{"formula": "nevskite (bismuth monoselenide)", "case": "biaxially strained by +1.6% in the (0001) plane", "xc": "PBE+D3(BJ)", "lattice constant a [Å]": 4.285, "lattice constant c [Å]": 22.18, "density [g/cm³]": 8.134, "mean distance to the nearest neighbour [Å]": 2.946, "shortest distance from Se to its first shell of neighbours [Å]": 2.883, "longest distance from Se to its first shell of neighbours [Å]": 3.100, "observed": "unstrained BiSe (P-3m1): a = 5.99 Å (298 K), density = 7.98 g/cm³"}
{"formula": "Ni2GeSi", "sg": "Pmc2_1", "case": "+2.4% (001) biaxial strain, out-of-plane dimension fixed", "xc": "MACE-MPA-0 (machine-learned potential)", "energy relative to the unstrained cell [meV/atom]": 12.87, "mean in-plane stress, positive in tension [GPa]": 6.237}
{"formula": "Hg2Zn2S3Se", "sg": "P3m1", "case": "biaxially strained by -1.2% in the (11-20) plane", "xc": "PET-OMat-S (machine-learned potential)", "volume [Å³/atom]": 24.0}
{"formula": "LiSb2", "sg": "Cmcm", "case": "biaxially strained by +1.5% in the (100) plane", "xc": "r²SCAN+D3(BJ)", "density of states within about 0.2 eV of the Fermi level [states/eV per atom]": 0.305}
{"formula": "CoNi2Si6", "sg": "Immm", "case": "biaxially strained by -0.5% in the (001) plane", "xc": "LDA", "volume [Å³/atom]": 12.4}
{"formula": "Hf2TiNiSi4", "sg": "Pm", "xc": "PBEsol", "volume [Å³/atom]": 15.3}
{"formula": "TiCu", "sg": "P-6m2", "xc": "PBEsol", "volume [Å³/atom]": 13.8, "observed": "TiCu (P4/mmm): volume = 14.08 Å³/atom (diffraction)"}
{"formula": "Ga4N2PAs", "sg": "Pm", "xc": "revTPSS", "remark": "doubtful: it includes the strain energy of another functional's geometry", "formation energy [eV/atom]": -0.11}
{"formula": "Mg3H4O5", "sg": "P-3m1", "case": "ε_[1-100] = -2%, uniaxial", "xc": "r²SCAN+rVV10", "hole mass (harmonic mean over directions) [m_e]": 1.287}
{"formula": "Ca2CdH6", "sg": "I4/mmm", "xc": "r2SCAN", "formation energy [eV/atom]": -0.31}
{"formula": "BaSrRu2O6", "sg": "Imm2", "xc": "r2SCAN", "net magnetic moment [μB/atom]": 0.40}
{"formula": "Zr4AlN3", "sg": "P6_3/mmc", "xc": "PET-OMat-S (machine-learned potential)", "remark": "without LO-TO splitting", "highest zone-center phonon frequency [cm-1]": 512}